Task: estimate the r²SCAN result for Hg1 S2 Zn1 (#160).
Answer: average volume per atom 22.6 Å³/atom

Q: What does HSE06+D3 give for Ag1 Al1 P2 Se6 (#5)?
A: The average volume per atom is 22.2 Å³/atom.

Task: estimate the r²SCAN result for Sc2InS4 (C2/m).
Answer: average volume per atom 22.7 Å³/atom

Q: What does r2SCAN+rVV10 give for Br3 Ca1 Li1 (#11)?
A: The average volume per atom is 28.9 Å³/atom.

Q: What does r2SCAN+rVV10 give for Nb5 Te2 (#139)?
A: The average volume per atom is 21.2 Å³/atom.

Task: estimate the HSE06+D3 result for Cu1 In1 Se4 Sn1 (#82).
Answer: average volume per atom 25.4 Å³/atom

Experiment gives Br1 Na1 (Fm-3m) a volume of 26.65 Å³/atom (305 K, diffraction).
Q: What does r²SCAN give for Br1 Na1 (#194)?
A: The average volume per atom is 32.1 Å³/atom.

Q: What does HSE give for Cd4 Te5 Zn1 (#160)?
A: The average volume per atom is 34.1 Å³/atom.

Measurements on Dy1 Ge1 Mn1 (Pnma) find a volume of 19.43 Å³/atom (diffraction).
Task: estimate the r²SCAN result for Dy1 Ge1 Mn1 (#62).
Answer: average volume per atom 19.7 Å³/atom

When Ca1 O3 Tc1 (Pnma) is measured, the volume is 11.53 Å³/atom (4 K, diffraction).
Task: estimate the r²SCAN result for Ca1 O3 Tc1 (#62).
Answer: average volume per atom 11.6 Å³/atom

Q: What does r2SCAN+rVV10 give for NiRhSb6 (C2/m)?
A: The average volume per atom is 24.5 Å³/atom.

As measured, Zr (Im-3m) has a volume of 23.72 Å³/atom (diffraction).
Task: estimate the r²SCAN result for β-Zr (#229) (spin-restricted).
Answer: average volume per atom 22.9 Å³/atom

Task: estimate the r²SCAN result for Cl1 I1 Pt1 (#2).
Answer: average volume per atom 31.2 Å³/atom

Task: estimate the r²SCAN result for Au4 Hf1 Pd4 (#139).
Answer: average volume per atom 16.5 Å³/atom

Q: What does HSE give for Co1 Li2 O4 Sn1 (#10)?
A: The average volume per atom is 9.9 Å³/atom.

Q: What does r2SCAN+rVV10 give for Se1 Sn3 Te2 (#164)?
A: The average volume per atom is 29.9 Å³/atom.

In experiments on BeSiN2 (Pna21), the volume is 8.36 Å³/atom (diffraction).
Q: What does r²SCAN give for orthorhombic BeSiN2 (spin-restricted)?
A: The average volume per atom is 8.3 Å³/atom.

In experiments on PdCu (Pm-3m), the volume is 13.34 Å³/atom (diffraction).
Q: What does r²SCAN give for CsCl-type PdCu?
A: The average volume per atom is 13.2 Å³/atom.

As measured, NdTe (Fm-3m) has a volume of 30.50 Å³/atom (diffraction).
Q: What does r2SCAN+rVV10 give for NdTe (Fm-3m)?
A: The average volume per atom is 31.9 Å³/atom.

Q: What does r2SCAN+rVV10 give for Nb4 Se10 W1 (#160)?
A: The average volume per atom is 22.1 Å³/atom.

Task: estimate the GGA-PBEsol result for Al1 As3 Pt7 Sr2 (#119).
Answer: average volume per atom 18.2 Å³/atom

Q: What does r²SCAN give for Al1 Mn5 (#164)?
A: The average volume per atom is 14.5 Å³/atom.

Task: estimate the r²SCAN result for Ir1 Mo24 Si7 (#204).
Answer: average volume per atom 14.7 Å³/atom

Q: What does r²SCAN give for HoNiSi (Pnma)?
A: The average volume per atom is 16.6 Å³/atom.